Computed values

crystal & space group & case & method & remark & result & experiment \\
\hline
AgCoY$_{2}$ & P4/mmm & - & PET-OMat-S (machine-learned potential) & - & lowest q = 0 optical phonon frequency ν$_{opt}$ (minus sign if imaginary) 86.15 cm⁻¹ & - \\
NiFe & R-3m & +0.5% biaxial strain in the (0001) plane & SevenNet-0 (machine-learned potential) & - & V/N 11.3 Å3/atom & unstrained NiFe (P4/mmm): volume 11.49 Å³/atom (diffraction) \\
GaTe & - & 2D sheet & hybrid DFT (HSE06) & - & electron affinity (EA) 3.47 eV & - \\
AlGa$_{5}$Sb$_{6}$ & P3m1 & - & DFT-PBEsol & without LO-TO splitting & highest optical phonon frequency at Γ 320 cm⁻¹ & - \\
TaC & P6$_{3}$/mmc & at 10 GPa & CHGNet 0.3.0 (machine-learned potential) & - & V/N 11.4 Å3/atom & TaC (Fm-3m) at ambient pressure: volume 11.04 Å³/atom (diffraction) \\
Al$_{2}$In$_{4}$N$_{4}$AsP & Cm & - & DFT (r2SCAN) & - & calculated E$_{g}$ 0.00 eV & - \\
Bi$_{2}$Sn$_{6}$AuPt & C2 & - & DFT-PBEsol & - & V/N 25.3 Å3/atom & - \\
NiTaSi & F-43m & - & LAK & - & V/N 15.3 Å3/atom & - \\
HfGeTi2O8 & Pmm2 & - & DFT-PBE & - & calculated minimum direct band gap 2.173 eV & - \\
SiGe & P-3m1 & - & DFT-PBEsol & - & cell parameter a 3.916 Å; lattice constant c 12.92 Å; ρ 3.900 g/cm^3; average nearest-neighbour interatomic distance 2.390 Å; minimum distance from Ge to its nearest neighbors 2.402 Å; d$_{max}$ from Ge to its first coordination shell 2.465 Å & - \\
Pb$_{2}$SSe & R-3m & - & DFT-PBE & - & cell parameter a 4.321 Å; lattice constant c 21.17 Å; ρ 7.644 g/cm^3; average nearest-neighbour interatomic distance 3.037 Å; smallest separation between any lead atom and another atom 3.017 Å & - \\
GaAl$_{2}$In$_{2}$Y$_{3}$N$_{8}$ & Cm & +2.4% uniaxial strain along [100], other dimensions held & DFT (r2SCAN) & - & conduction-band effective mass 0.66 mₑ & - \\
TaRuCo2 & P4/mmm & - & DFT-PBEsol & - & average DOS within approximately ±0.2 eV of the Fermi level 1.012 states/eV per atom; average v$_{F}$ 3.288 10⁵ m/s; Hill shear modulus 141.8 GPa; isotropic Young's modulus in the Voigt–Reuss–Hill (VRH) scheme 364.4 GPa; second-order elastic constant C$_{11}$ 403.9 GPa; second-order elastic constant C$_{12}$ 253.8 GPa & - \\
InSc$_{3}$N$_{4}$ & Cmmm & -1% uniaxial strain along [001] & DFT-PBE & - & hole effective mass m$_{h}$* harmonically averaged over directions 0.383 mₑ; strain-induced change in total energy 1.362 meV atom⁻¹; applied uniaxial stress (σ > 0 for tension) -3.568 GPa & - \\
ZrHfSe$_{4}$ & - & 2D sheet, +1.2% uniaxial strain in its plane, at right angles to a shortest lattice vector & HSEsol & - & electron affinity (EA) 5.00 eV & - \\
Mg$_{2}$SiO$_{4}$ & P-3m1 & at 7.5 GPa & HSE06@PBE & - & calculated minimum direct band gap 7.107 eV & Mg2SiO4 (forsterite, Pnma) at ambient pressure: band gap 8.4 eV (single crystal) \\